First-principles data

| Crystal | Symmetry | Case | observed | Theory | Remark | Result |
|---|---|---|---|---|---|---|
| Mg2Cr2Zr2O9 | P-3c1 | - | - | r²SCAN | - | largest local spin magnetic moment μ_spin 2.860 μ_B |
| CdCl2-type nickel chloride | - | -3% biaxial strain in the (0001) plane | unstrained NiCl2 (R-3m): ordered moment 2.11 μB (for Ni) | r²SCAN | - | largest local spin magnetic moment μ_spin 1.546 μ_B |
| MnGa2PbO6 (manganese gallium lead oxide) | R-3 | at 3 GPa | - | r²SCAN | - | largest local spin magnetic moment μ_spin 2.840 μ_B |
| BCoO4Rh | Pnma | - | - | PBE+U | - | largest local spin magnetic moment μ_spin 2.710 μ_B |
| K2Bi2Mn2O7 (potassium bismuth manganese oxide) | P-3m1 | - | - | r²SCAN | - | largest local spin magnetic moment μ_spin 3.730 μ_B |
| Mg2CrGaO5 (magnesium chromium gallium oxide) | P6_3/mmc | - | - | r²SCAN | - | largest local spin magnetic moment μ_spin 3.000 μ_B |
| HgMnTe2 (mercury manganese telluride) | P-4m2 | +1.5% biaxial strain in the (001) plane | - | LDA | - | largest local spin magnetic moment μ_spin 3.931 μ_B; strain energy 1.650 meV atom⁻¹; mean in-plane stress σ∥ (positive = tensile) 0.595 GPa |
| Na2LiNi3O6 (sodium lithium nickel oxide) | P-1 | -4.5% biaxial strain in the (010) plane, other dimensions held | - | HSE | - | largest local spin magnetic moment μ_spin 0.840 μ_B |
| CrNO4 | Cmcm | - | - | HSEsol | - | largest local spin magnetic moment μ_spin 1.590 μ_B |
| alpha-bismuth ferrite | - | +1% biaxial strain in the (0001) plane | unstrained BiFeO3 (rhombohedrally distorted perovskite, R3c): ordered moment 4.11 μB (single crystal, for Fe) | LDA | - | largest local spin magnetic moment μ_spin 3.868 μ_B |
| KNaNiF4 (potassium sodium nickel fluoride) | Fmm2 | -1% biaxial strain in the (110) plane | - | r²SCAN | - | largest local spin magnetic moment μ_spin 1.702 μ_B; strain energy 1.101 meV atom⁻¹; mean in-plane stress σ∥ (positive = tensile) -0.968 GPa |
| MgMnF4 (magnesium manganese fluoride) | P4/mmm | - | - | PBEsol+U | - | largest local spin magnetic moment μ_spin 4.716 μ_B |
| VMoN2 (vanadium molybdenum nitride) | P4/mmm | - | - | HSE | doubtful | largest local spin magnetic moment μ_spin 1.511 μ_B |
| EuIn2Si2 (europium indium silicide) | P4mm | - | - | GGA-PBEsol | - | largest local spin magnetic moment μ_spin 6.564 μ_B |
| Sr2GdAs6 | P21/c | - | - | PBE+U | - | largest local spin magnetic moment μ_spin 6.990 μ_B |
| CFTS | Fmm2 | +1% uniaxial strain along [100] | - | GGA-PBEsol | - | largest local spin magnetic moment μ_spin 2.987 μ_B; strain energy 0.455 meV atom⁻¹; σ_uniaxial (tensile > 0) 0.827 GPa |
| MnGeS2 | C2/m | on the lattice of MnSnS2 | - | TPSS | - | largest local spin magnetic moment μ_spin 4.319 μ_B |
| SrLaVO4 (strontium lanthanum vanadium oxide) | Aem2 | - | - | PBE+U | - | largest local spin magnetic moment μ_spin 1.840 μ_B |
| manganese phosphorus trisulfide | C2/m | +1% biaxial strain in the (001) plane | unstrained MnPS3 (monoclinic layered, antiferromagnetic, C2/m): ordered moment 4.43 μB (for Mn, neutron powder diffraction) | TASK | - | largest local spin magnetic moment μ_spin 4.430 μ_B |
| LiMnF3 (lithium manganese fluoride) | P2_13 | - | - | GGA-PBEsol | not the ground state | largest local spin magnetic moment μ_spin 4.159 μ_B |
| CrFeCo4Ge2 | R-3m | - | - | GGA-PBEsol | - | largest local spin magnetic moment μ_spin 2.827 μ_B |
| HfTi2VO8 (hafnium titanium vanadium oxide) | P2 | +1.6% biaxial strain in the (010) plane | - | WC | - | largest local spin magnetic moment μ_spin 0.923 μ_B |
| YFe4As2 (yttrium iron arsenide) | P4_2/mnm | - | - | GGA-PBE | - | largest local spin magnetic moment μ_spin 1.910 μ_B |
| Zr2VRu3Si3 (zirconium vanadium ruthenium silicide) | Amm2 | +1.5% uniaxial strain along [001] | - | GGA-PBEsol | doubtful | largest local spin magnetic moment μ_spin 0.803 μ_B |
| iron mononitride | Fm-3m | on the lattice of VN | - | HSE | - | largest local spin magnetic moment μ_spin 3.809 μ_B |
| CrZn3Fe8O16 | C222 | - | - | PBE+U | - | largest local spin magnetic moment μ_spin 4.300 μ_B |
| bennesherite (Ba2FeO7Si2) | - | - | ordered moment 2.95 μB (tetragonal, for Fe, neutron powder diffraction) | r²SCAN | - | largest local spin magnetic moment μ_spin 3.610 μ_B |
| GdVO4 | I41/amd | -2% biaxial strain in the (110) plane | - | GGA-PBE | - | largest local spin magnetic moment μ_spin 6.777 μ_B; strain energy 6.224 meV atom⁻¹; mean in-plane stress σ∥ (positive = tensile) -3.438 GPa |
| 1T-chromium diselenide | - | - | - | HSEsol | - | largest local spin magnetic moment μ_spin 2.923 μ_B |
| Mn2P2S3Se3 | R3 | +2% biaxial strain in the (0001) plane | unstrained MnPS1.5Se1.5 (alloy, layered rhombohedral, MnPSe3 type, R-3): ordered moment 4.37 μB (for Mn, 15 K, neutron magnetic PDF) | vdW-DF-cx | - | largest local spin magnetic moment μ_spin 4.261 μ_B |
| V2WMoS8 (vanadium tungsten molybdenum sulfide) | P-6m2 | +1.5% biaxial strain in the (0001) plane | - | HSE | - | largest local spin magnetic moment μ_spin 1.171 μ_B |
| Li3Co2AgO6 (lithium cobalt silver oxide) | C2/m | - | - | GGA-PBEsol | - | largest local spin magnetic moment μ_spin 0.124 μ_B |